DFT results

1. GaAl2N3 (gallium aluminum nitride) in P3m1, ε_biax = +2% in the (0001) plane: hybrid DFT (HSE06) calculated energy gap 4.2 eV; vs experimental value: GaAl2N3 (alloy, P63mc): band gap = 4.87 eV (film, optical transmittance and reflectance)
2. B19 TiPd in Pmma: DFT-PBEsol softest optical mode frequency at q = 0 (negative if unstable) 79.47 1/cm
3. BaHBr2 in P2/m: DFT-PBEsol (remark: doubtful) average electron effective mass 0.52 mₑ
4. RbNaZn2As2 in P-3m1: DFT-PBEsol single-crystal elastic constant C13 11.43 GPa, single-crystal elastic constant C33 36.93 GPa, single-crystal elastic constant C44 15.72 GPa, Poisson's ratio from the Hill-averaged bulk and shear moduli 0.220, isotropic aggregate V_P 3.959 km/s, polycrystalline transverse sound velocity 2.372 km/s
5. Ta-Mo-Rh compound Ta6MoRh in Cmmm: DFT-PBEsol mean density of states in a window of roughly ±0.2 eV centred on E_F 0.662 states/eV per atom, polycrystalline shear modulus in the Voigt-Reuss-Hill approximation 80.62 GPa, E_VRH 216.5 GPa, Poisson's ratio from the Hill-averaged bulk and shear moduli 0.343, isotropic aggregate V_P 4.592 km/s, polycrystalline transverse sound velocity 2.245 km/s
6. CaCo2Ge2 (calcium cobalt germanide) in I4/mmm: LDA+U mean atomic volume 15 Å^3/atom
7. Ti-W-Pt-Al compound TiW2Pt2Al3 in P4mm: MACE-MPA-0 (machine-learned potential) bulk modulus K 186 GPa
8. TaNb in P21/m: DFT (r2SCAN) E_f 0.0 eV atom⁻¹
9. HfSi3O8 in C2/m: LAK mean atomic volume 9 Å^3/atom
10. SrZnSi in P63/mmc, on the lattice of BaZnSi: optB86b-vdW calculated energy gap 0.0 eV
11. TiTa2W3 in P4/mmm: hybrid DFT (HSE06) mean density of states in a window of roughly ±0.2 eV centred on E_F 0.872 states/eV per atom
12. zinc telluride in P63mc: LAK (remark: doubtful: it includes the strain energy of another functional's geometry) E_f -0.6 eV atom⁻¹; vs experimental value: ZnTe (zincblende, F-43m): formation enthalpy = -120.5 kJ/mol (298 K)
13. Cd2SiS4 in I-42m, +2% uniaxial strain along [100]: DFT (LDA) mean atomic volume 23 Å^3/atom
14. manganous oxide in Cmc21: DFT-PBEsol highest zone-center phonon frequency of the computed cell 496.8 1/cm, maximum spin magnetic moment on a single atom 3.713 μB; vs experimental value: MnO (phase not stated): ordered moment = 4.58 μB (for Mn, type-II antiferromagnetic phase)
15. Sc-Nb-Mn compound ScNb2Mn3 in P4/mmm: PET-OMat-S (machine-learned potential) mean atomic volume 15 Å^3/atom
16. Pb2AlTaO6 in Fm-3m: hybrid DFT (HSE06) density ρ 9.910 g/cc, average nearest-neighbour interatomic distance 2.105 Å, cell parameter a 7.838 Å, ⟨d⟩ from the Pb site to its 12 NNs 2.771 Å